BiFeO3 (space group R3c) / PBEsol (remark: not the ground state) / ρ_calc: 9.023 g/cm^3 / average nearest-neighbor distance ⟨d_NN⟩: 2.030 angstrom / lattice parameter a: 5.459 angstrom / lattice parameter c: 13.38 angstrom / mean bond length at the Fe site for 6-fold coordination: 1.964 angstrom; vs measured: density 8.33 g/cm³ (rhombohedral R3c, powder, X-ray density, XRD Rietveld), a = 5.571, c = 13.868 Å (rhombohedrally distorted perovskite, single crystal, 300 K, hexagonal setting, single-crystal X-ray diffraction)
WMoSe2S2 (space group P-6m2), 4 + 4 superlattice / PBE+D3(BJ) / ρ_calc: 7.505 g/cm^3 / average nearest-neighbor distance ⟨d_NN⟩: 2.458 angstrom / lattice parameter a: 3.212 angstrom / lattice parameter c: 24.86 angstrom / mean bond length at the Se site for 3-fold coordination: 2.522 angstrom / mean bond length at the S site for 3-fold coordination: 2.413 angstrom
AlVS4 (space group P2/m) / PBE+D3(BJ) / ρ_calc: 3.316 g/cm^3 / average nearest-neighbor distance ⟨d_NN⟩: 2.342 angstrom / lattice parameter a: 5.436 angstrom / unit-cell parameter b: 3.242 angstrom / lattice parameter c: 5.859 angstrom / β (conventional cell): 90.27 deg
Al2Ga2P2AsSb (space group C2), 1 + 1 superlattice / PBEsol / ρ_calc: 4.111 g/cm^3 / average nearest-neighbor distance ⟨d_NN⟩: 2.412 angstrom / lattice parameter a: 8.036 angstrom / unit-cell parameter b: 11.30 angstrom / lattice parameter c: 5.683 angstrom / β (conventional cell): 135.0 deg
Hf2Zr2CN3 (space group C2/m), 2 + 2 superlattice / r2SCAN / ρ_calc: 10.24 g/cm^3 / average nearest-neighbor distance ⟨d_NN⟩: 2.271 angstrom / lattice parameter a: 10.75 angstrom / unit-cell parameter b: 3.238 angstrom / lattice parameter c: 5.616 angstrom / β (conventional cell): 100.1 deg
PbSnSTe (space group R3m) / PBE / ρ_calc: 6.713 g/cm^3 / average nearest-neighbor distance ⟨d_NN⟩: 3.018 angstrom / lattice parameter a: 4.387 angstrom / lattice parameter c: 21.62 angstrom / mean bond length at the Te site for 6-fold coordination: 3.227 angstrom
ordered Hf0.5Zr0.5WC (space group P3m1), 1 + 1 superlattice / PBEsol / ρ_calc: 13.12 g/cm^3 / average nearest-neighbor distance ⟨d_NN⟩: 2.176 angstrom / lattice parameter a: 3.105 angstrom / lattice parameter c: 10.03 angstrom / mean bond length at the Hf site for 3-fold coordination: 2.238 angstrom / mean bond length at the Zr site for 3-fold coordination: 2.264 angstrom
Hf2Ti2CN (space group P2), 2 + 2 superlattice / PBEsol / ρ_calc: 9.285 g/cm^3 / average nearest-neighbor distance ⟨d_NN⟩: 2.132 angstrom / lattice parameter a: 5.489 angstrom / unit-cell parameter b: 6.115 angstrom / lattice parameter c: 5.502 angstrom / β (conventional cell): 112.0 deg
kesterite-type Cu2ZnSnSe4 / PBEsol / ρ_calc: 5.730 g/cm^3 / average nearest-neighbor distance ⟨d_NN⟩: 2.421 angstrom / lattice parameter a: 5.664 angstrom / lattice parameter c: 11.33 angstrom / mean bond length at the Se site for 4-fold coordination: 2.456 angstrom; vs measured: density 5.671 g/cm³ (tetragonal, single crystal, grown by Bridgman method, X-ray density), a = 5.694 Å (tetragonal)
Sr2ZrTiO6 (space group P4/mmm), 2 + 2 superlattice / PBEsol / ρ_calc: 5.245 g/cm^3 / average nearest-neighbor distance ⟨d_NN⟩: 2.143 angstrom / lattice parameter a: 4.031 angstrom / lattice parameter c: 15.99 angstrom / mean bond length at the Ti site for 6-fold coordination: 1.979 angstrom / mean bond length at the Zr site for 6-fold coordination: 2.041 angstrom
K2Cu2MnCdS4 (space group P-4m2), 2 + 2 superlattice / PBEsol / ρ_calc: 4.035 g/cm^3 / average nearest-neighbor distance ⟨d_NN⟩: 2.631 angstrom / lattice parameter a: 3.943 angstrom / lattice parameter c: 26.52 angstrom / mean bond length at the Mn site for 4-fold coordination: 2.397 angstrom / mean bond length at the Cd site for 4-fold coordination: 2.509 angstrom
V4C2AsP (space group P-6m2), 1 + 1 superlattice / r2SCAN / ρ_calc: 6.068 g/cm^3 / average nearest-neighbor distance ⟨d_NN⟩: 2.167 angstrom / lattice parameter a: 3.087 angstrom / lattice parameter c: 11.07 angstrom / mean bond length at the As site for 6-fold coordination: 2.535 angstrom / mean bond length at the P site for 6-fold coordination: 2.412 angstrom
half-Heusler TiNiGe / PBEsol / ρ_calc: 6.807 g/cm^3 / average nearest-neighbor distance ⟨d_NN⟩: 2.421 angstrom / lattice parameter a: 5.592 angstrom / mean bond length at the Ge site for 4-fold coordination: 2.421 angstrom; vs measured: TiNiGe (NiTiSi type, Pnma): density 7.11 g/cm³ (293 K, X-ray density, X-ray diffraction)
Bi2FeRuO6 (space group R3), 1 + 1 superlattice / PBEsol / ρ_calc: 9.200 g/cm^3 / average nearest-neighbor distance ⟨d_NN⟩: 2.069 angstrom / lattice parameter a: 5.618 angstrom / lattice parameter c: 13.29 angstrom / mean bond length at the Ru site for 6-fold coordination: 2.023 angstrom / mean bond length at the Fe site for 6-fold coordination: 2.038 angstrom
Sc2InGaAl2N6 (space group P4mm), 1 + 1 superlattice / PBEsol / ρ_calc: 5.518 g/cm^3 / average nearest-neighbor distance ⟨d_NN⟩: 2.059 angstrom / lattice parameter a: 3.106 angstrom / lattice parameter c: 12.87 angstrom / mean bond length at the In site for 6-fold coordination: 2.233 angstrom / mean bond length at the Ga site for 6-fold coordination: 2.156 angstrom
ordered Al0.5In0.5B2P2As (space group P-4m2), 1 + 1 superlattice / PBEsol / ρ_calc: 4.080 g/cm^3 / average nearest-neighbor distance ⟨d_NN⟩: 2.099 angstrom / lattice parameter a: 3.464 angstrom / lattice parameter c: 15.55 angstrom / mean bond length at the In site for 4-fold coordination: 2.470 angstrom / mean bond length at the Al site for 4-fold coordination: 2.314 angstrom
LiTi2O3 (space group P-3m1) / PBE / ρ_calc: 4.384 g/cm^3 / average nearest-neighbor distance ⟨d_NN⟩: 2.104 angstrom / lattice parameter a: 3.009 angstrom / lattice parameter c: 7.277 angstrom / mean bond length at the Li site for 6-fold coordination: 2.177 angstrom
ZrSnS2SeTe (space group P3m1), 2 + 2 superlattice / PBE+D3(BJ) / ρ_calc: 5.329 g/cm^3 / average nearest-neighbor distance ⟨d_NN⟩: 2.658 angstrom / lattice parameter a: 3.761 angstrom / lattice parameter c: 24.45 angstrom / mean bond length at the Sn site for 6-fold coordination: 2.713 angstrom / mean bond length at the Zr site for 6-fold coordination: 2.682 angstrom
BaSrTaSnO6 (space group P4mm), 1 + 1 superlattice / r2SCAN / ρ_calc: 7.345 g/cm^3 / average nearest-neighbor distance ⟨d_NN⟩: 2.195 angstrom / lattice parameter a: 4.113 angstrom / lattice parameter c: 8.295 angstrom / mean bond length at the Ba site for 12-fold coordination: 2.946 angstrom / mean bond length at the Sr site for 12-fold coordination: 2.889 angstrom
NiAuMg2 (space group P4/mmm) / PBE / ρ_calc: 7.838 g/cm^3 / average nearest-neighbor distance ⟨d_NN⟩: 2.765 angstrom / lattice parameter a: 4.323 angstrom / lattice parameter c: 3.450 angstrom / mean bond length at the Mg site for 12-fold coordination: 2.862 angstrom
GaSbAl2N2As2 (space group P3m1), 1 + 1 superlattice / PBEsol / ρ_calc: 4.733 g/cm^3 / average nearest-neighbor distance ⟨d_NN⟩: 2.114 angstrom / lattice parameter a: 3.822 angstrom / lattice parameter c: 11.74 angstrom / mean bond length at the Ga site for 3-fold coordination: 2.254 angstrom / mean bond length at the Sb site for 3-fold coordination: 2.246 angstrom
AlGaPAs (space group Pmm2), 1 + 1 superlattice / PBEsol / ρ_calc: 3.910 g/cm^3 / average nearest-neighbor distance ⟨d_NN⟩: 2.394 angstrom / lattice parameter a: 3.933 angstrom / unit-cell parameter b: 3.936 angstrom / lattice parameter c: 5.558 angstrom / mean bond length at the Al site for 4-fold coordination: 2.409 angstrom
ordered Si0.5Ge0.5 (space group Pmma), 1 + 1 superlattice / PBEsol / ρ_calc: 3.903 g/cm^3 / average nearest-neighbor distance ⟨d_NN⟩: 2.375 angstrom / lattice parameter a: 6.459 angstrom / unit-cell parameter b: 3.919 angstrom / lattice parameter c: 6.771 angstrom / mean bond length at the Ge site for 4-fold coordination: 2.431 angstrom
ordered PdNiSe0.5S0.5Te (space group P3m1), 1 + 1 superlattice / PBE / ρ_calc: 7.900 g/cm^3 / average nearest-neighbor distance ⟨d_NN⟩: 2.580 angstrom / lattice parameter a: 3.908 angstrom / lattice parameter c: 11.07 angstrom / mean bond length at the Se site for 6-fold coordination: 2.644 angstrom / mean bond length at the S site for 6-fold coordination: 2.617 angstrom